Simulation summary

Task: estimate the PBEsol result for Sc6PtSe5 [C2/m].
Answer: density of states within about 0.4 eV of the Fermi energy 0.475 states/eV per atom

Q: What does r2SCAN give for platinum at the silver position in ZnAg4 [C2/m, #12] (substitution level 1/24)?
A: The density of states within about 0.4 eV of the Fermi energy is 0.263 states/eV per atom.

Task: estimate the r2SCAN result for a neutral tin-on-silicon antisite in SnGeSi [P-3m1, #164] (24-atom host supercell).
Answer: density of states within about 0.4 eV of the Fermi energy 0.187 states/eV per atom

Q: What does HSE12s give for a neutral phosphorus-on-vanadium antisite (14-fold site) in V5B2P [I4/mcm, #140] (32-atom host supercell)?
A: The density of states within about 0.4 eV of the Fermi energy is 0.329 states/eV per atom.

Task: estimate the LDA result for Y8GaGe3Te4 [R-3m].
Answer: density of states within about 0.4 eV of the Fermi energy 0.453 states/eV per atom

Task: estimate the rMS-RPBEl result for a neutral missing gallium atom in GaInSc6 [P4/mmm, #123] (32-atom host supercell) (remark: doubtful: the average over energy may be far from the value at the Fermi level itself, and can even change the other way).
Answer: density of states within about 0.4 eV of the Fermi energy 1.433 states/eV per atom

Task: estimate the mBEEF result for CuSrSi3 [I4mm, #107].
Answer: density of states within about 0.4 eV of the Fermi energy 0.198 states/eV per atom

Task: estimate the optB88-vdW result for Sr4AsP3F4 [Cm].
Answer: density of states within about 0.4 eV of the Fermi energy 0.159 states/eV per atom

Task: estimate the PBEsol result for ε-ditungsten carbide.
Answer: density of states within about 0.4 eV of the Fermi energy 0.547 states/eV per atom

Q: What does HSE06 give for Ni substituting for Co in ScCo4Al [F-43m] (1 in 16) (remark: doubtful: the cells may be in different spin or electronic states, so their differences needn't come from the stated change)?
A: The density of states within about 0.4 eV of the Fermi energy is 0.348 states/eV per atom, the spin polarization around the Fermi energy is -3.87 %, the net spin magnetisation per cell is 25.04 μ_B and the maximum site-projected spin moment is 1.943 μ_B.

Task: estimate the r2SCAN result for Ga2Zr5HfO2 [Amm2, #38].
Answer: density of states within about 0.4 eV of the Fermi energy 0.517 states/eV per atom and ΔE_mix vs. Cmcm Zr3GaO and Cmcm Hf3GaO -1.238 meV atom⁻¹

Task: estimate the r2SCAN result for rubidium cobalt trichloride [P6_3/mmc, #194].
Answer: density of states within about 0.4 eV of the Fermi energy 0.166 states/eV per atom, spin polarization around the Fermi energy -87.68 % and maximum site-projected spin moment 2.584 μ_B
Experimentally, it has an ordered moment of 3.19 μB (for Co, 1.5 K, neutron powder diffraction).

Q: What does r2SCAN give for hafnium at the zirconium position (next to 3 Mg, 3 Sc and 6 Zr) in Zr2ScMg3 [C2/m, #12] (substitution level 1/12)?
A: The density of states within about 0.4 eV of the Fermi energy is 0.871 states/eV per atom.

Q: What does r2SCAN give for MgY4Rh5 [P4/mmm]?
A: The density of states within about 0.4 eV of the Fermi energy is 0.405 states/eV per atom.

Q: What does optPBE-vdW give for Ga4NAs3 [Amm2, #38]?
A: The density of states within about 0.4 eV of the Fermi energy is 0.140 states/eV per atom.

Task: estimate the LDA result for OsV [Pm-3m, #221].
Answer: density of states within about 0.4 eV of the Fermi energy 1.239 states/eV per atom

Task: estimate the vdW-DF2 result for Cu3PtY2La2 [Pmm2, #25].
Answer: density of states within about 0.4 eV of the Fermi energy 0.951 states/eV per atom and ΔE_mix vs. Pmm2 Y4PtCu3 and Pmm2 La4PtCu3 20.62 meV atom⁻¹

Q: What does BEEF-vdW give for Y2Rh3Ge [R-3m]?
A: The density of states within about 0.4 eV of the Fermi energy is 0.533 states/eV per atom.

Task: estimate the PBEsol result for Sn substituting for Cu in B2 PdCu [Pm-3m] (1 in 16).
Answer: density of states within about 0.4 eV of the Fermi energy 0.650 states/eV per atom

Task: estimate the HSE06 result for Pt2CaO4 [P4_2/mmc, #131].
Answer: density of states within about 0.4 eV of the Fermi energy 0.443 states/eV per atom

Task: estimate the r2SCAN result for AlPd3 [Pm-3m, #221].
Answer: density of states within about 0.4 eV of the Fermi energy 0.692 states/eV per atom, Hill-averaged shear modulus GH 53.30 GPa, E_Hill 145.8 GPa, stiffness matrix element C11 216.4 GPa, stiffness matrix element C12 166.9 GPa and stiffness matrix element C44 88.52 GPa

Q: What does r2SCAN give for a neutral missing tin atom (site 1 of 2) in Sn3GaMg4 [P4/mmm, #123] (32-atom host supercell) (remark: doubtful)?
A: The density of states within about 0.4 eV of the Fermi energy is 0.399 states/eV per atom.

Q: What does WC give for a neutral Nb-on-Rh antisite in Nb2RhAl3 [P63/mmc] (36-atom cell)?
A: The density of states within about 0.4 eV of the Fermi energy is 0.637 states/eV per atom.

Q: What does r2SCAN give for Ga substituting for In in UIn3 [Pm-3m] (1 in 24)?
A: The density of states within about 0.4 eV of the Fermi energy is 0.491 states/eV per atom and the net spin magnetisation per cell is 0.000 μ_B.

Q: What does rSCAN give for substitutional yttrium in rhombohedral antimony (6.25% Y-doped)?
A: The density of states within about 0.4 eV of the Fermi energy is 0.152 states/eV per atom.

Q: What does PBEsol give for LuY7AsP3Te4 [C2/m, #12] (distant dopant pair)?
A: The density of states within about 0.4 eV of the Fermi energy is 0.345 states/eV per atom.

Task: estimate the mBEEF result for 6R-tantalum disulfide.
Answer: density of states within about 0.4 eV of the Fermi energy 0.510 states/eV per atom

Task: estimate the r2SCAN result for LaPtNi2Pd2 [Cmmm].
Answer: density of states within about 0.4 eV of the Fermi energy 0.902 states/eV per atom, Hill-averaged shear modulus GH 63.15 GPa, E_Hill 166.7 GPa, ΔE_mix vs. Cmmm LaPtPd4 and Cmmm LaPtNi4 30.54 meV atom⁻¹, Poisson's ratio (Voigt–Reuss–Hill average) 0.320 and longitudinal wave speed cL in a polycrystal 4.663 km/s

Q: What does HSE06 give for neutral carbon in an interstitial position in Ni4Ru [I4/m, #87] (30-atom host supercell) (remark: doubtful: the average over energy may be far from the value at the Fermi level itself, and can even change the other way)?
A: The density of states within about 0.4 eV of the Fermi energy is 0.696 states/eV per atom.

Task: estimate the HSE06 result for Bi2SnIn2Ca [Pmc2_1, #26].
Answer: density of states within about 0.4 eV of the Fermi energy 0.354 states/eV per atom

Task: estimate the r2SCAN result for a neutral missing aluminum atom in AlInAg2Pd2Zr2 [P-4m2, #115] (32-atom host supercell).
Answer: density of states within about 0.4 eV of the Fermi energy 0.447 states/eV per atom

Task: estimate the LDA result for a neutral missing sulfur atom (next to 2 Nb and 1 Ni) in Nb2NiS6 [C2/m, #12] (27-atom host supercell).
Answer: density of states within about 0.4 eV of the Fermi energy 0.303 states/eV per atom